Computed values

Task: estimate the r2SCAN result for a Ti<sub>3</sub>S(010) slab (Cmcm, no. 63) (9.2 Å film).
Answer: mean nearest-neighbour distance 2.483 Å, separation of the film's two opposite outermost atomic planes 7.947 Å and minimum nearest-neighbour distance 2.434 Å

Task: estimate the DD-r2SCANH result for CuSiO<sub>3</sub> (copper metasilicate) (Pmma, no. 51) (remark: not the ground state; doubtful).
Answer: calculated widest gap in the density of states around E<sub>F</sub> 5.493 eV
Measurements on CuSiO3 (dehydrated dioptase, R-3) find a band gap of 3.52 eV (powder, 300 K, UV-VIS reflectance).

Task: estimate the HISS result for a BaLa<sub>3</sub>(110) slab (P4/mmm, no. 123) (5.2 Å film).
Answer: WF 2.37 eV

Q: What does r2SCAN give for the (010) surface of Ca3Ga4Al2 (C2/m) (6.6 Å film)?
A: The density of states within about 0.2 eV of the Fermi energy is 0.488 states/eV per atom.